First-principles data

Compound & Symmetry & System & experiment & Functional & Remark & Result \\
\hline
CaGaAlSe$_{4}$ & Cmcm, no. 63 & - & - & PBEsol & - & highest phonon frequency at q = 0 for the cell used in the calculation 382.6 1/cm \\
Sc$_{2}$Pd$_{2}$AgAu & Amm2, no. 38 & - & - & r²SCAN & without LO-TO splitting & top zone-centre optical mode 241 1/cm \\
Mg$_{2}$Zn$_{4}$S$_{2}$Te$_{3}$Se & C2, no. 5 & - & - & HSE06 & doubtful: it includes the strain energy of another functional's geometry & energy of mixing ΔE$_{mix}$ (reference states: MgZn$_{2}$SSe$_{2}$ and MgZn$_{2}$STe$_{2}$, both in space group Imm2) -0.099 meV atom⁻¹ \\
CdAlNO & Pmc21 & - & - & r²SCAN & without LO-TO splitting & top zone-centre optical mode 741 1/cm \\
SrZnO2 & P3121 & - & - & r²SCAN & - & lowest zone-center optical phonon frequency (negative if imaginary) 47.00 1/cm; ⟨ε$_{∞}$⟩ 3.636; isotropically averaged refractive index n(λ → ∞) 1.907; linear birefringence (e-ray index minus o-ray index) 0.006 \\
HfCoNiSi$_{3}$ & R3m, no. 160 & under biaxial strain of +0.5% in the (0001) plane & - & PBEsol & - & density of states N(E) averaged over approximately E$_{F}$ ± 0.2 eV 0.357 states/eV per atom; E$_{strained}$ − E$_{unstrained}$ 0.566 meV atom⁻¹; mean in-plane stress (negative in compression) 1.321 GPa \\
D019 Ni$_{3}$Sn & - & +2.4% strain along [1$\bar{1}$00], no Poisson relaxation & unstrained Ni3Sn (P63/mmc): band gap = 0 eV (a metal, no gap) & HSE06 & - & theoretical band gap E$_{g}$ 0.00 eV \\
Rb₂PtBr₆ (rubidium hexabromoplatinate) & Fm3̄m, cubic & lattice parameters set to Rb₂PtCl₆ values & - & HSE06 & - & theoretical band gap E$_{g}$ 2.02 eV \\
Hf$_{2}$GaP & P6$_{3}$/mmc, no. 194 & - & - & MACE-MPA-0 (machine-learned potential) & - & bulk modulus B$_{0}$ 115 GPa \\
Pt$_{2}$NiGe & Fmmm, no. 69 & - & - & PBEsol & - & heat of formation -0.37 eV atom⁻¹ \\
ordered SbSe$_{0.5}$S$_{1.5}$ & Cm, no. 8 & - & - & r2SCAN+D3(BJ) & - & effective mass of electrons 0.29 m₀ \\
LaMgAuAg & R3m, no. 160 & - & - & HSEsol & - & density of states N(E) averaged over approximately E$_{F}$ ± 0.2 eV 0.581 states/eV per atom; mean magnitude of the group velocity on the Fermi surface 6.042 10⁵ m/s \\